First-principles data

We ran PBE+D3(BJ) on GaIn₃Se₄ (space group P3m1) (+1% uniaxial deformation along [0001]) and found that its lattice constant a is 3.958 Å, its lattice constant c is 16.77 Å, its density is 5.331 g/cm³, its mean distance to the nearest neighbour is 2.617 Å, its shortest distance from Ga to its first shell of neighbours is 2.539 Å and its longest distance from Ga to its first shell of neighbours is 2.631 Å. When BaO₆Sc₂Ti (space group R32) is calculated with HSEsol, the calculated band gap is 3.4 eV. We ran PBEsol on KNaNb₂O₆ (space group R3m) (+2.4% [0001]/[11̄00] shear strain) (remark: doubtful) and found that its hole mass (harmonic mean over directions) is 1.581 m_e. When Sn5C4Ge (space group R3m) (-0.75% biaxial strain in the (0001) plane) is calculated with rev-vdW-DF2, the strain normal to the (0001) plane is 0.782 %. When C₇GePb₂Si₆ (space group P3m1) is calculated with LDA, the volume is 13 Å³ per atom. We ran HSE06 on OsSbS (space group P21/c) and found that its calculated smallest direct gap is 2.152 eV. In the lab, OsSbS (P21/c) shows a band gap of 1.2 eV (powder, 300 K, handbook value). We ran r2SCAN+rVV10 on Bi₃GeInSe₇ (space group P3m1) and found that its calculated band gap is 0.8 eV. When BaCaO₆Ti₂ (space group P4/mmm) (ordered, space group P4/mmm, 67% unlike pairs) is calculated with LDA, the volume is 12 Å³ per atom. When In₂LaN₃ (space group P3̄m1) is calculated with PBEsol, the formation energy is -0.3 eV per atom. When Cr3InN (space group Pm-3m) is calculated with MACE-MPA-0 (machine-learned potential) (remark: without LO-TO splitting), the highest zone-center phonon is 290 cm⁻¹. We ran PBE on wurtzite AlAs (space group P63mc) (on the lattice of GaAs) and found that its bulk modulus is 63 GPa. In the lab, unstrained AlAs (F-43m) shows a bulk modulus of 77.2 GPa. When Co₁₀La₂Ni₆Zr (space group R3m) is calculated with PBE, the formation energy is -0.1 eV per atom. When Bi8Se3S (space group P3m1) is calculated with PET-OMAD-S (machine-learned potential), the formation energy is -0.2 eV per atom. We ran SevenNet-0 (machine-learned potential) on Ba₂InNbO₆ (space group P4/mmm) and found that its elastic constant C44 is 65.03 GPa, its Poisson's ratio (Hill average) is 0.266, its longitudinal speed of sound in a polycrystal is 5.904 km/s, its transverse speed of sound in a polycrystal is 3.332 km/s and its elastic Debye temperature is 447.3 K. We ran WC on Cu2PbGeS4 (space group I-4) and found that its calculated band gap is 0.6 eV. Measurements on Cu2PbGeS4 (trigonal) find a band gap of 1.55 eV. When 21R-CSi (+6.75% [0001]/[11̄00] shear strain) is calculated with GFN1-xTB (tight binding), the hole mass (harmonic mean over directions) is 0.893 m_e. Measurements on unstrained CSi (α, hexagonal, P63mc) find a hole mass of 1 m_e.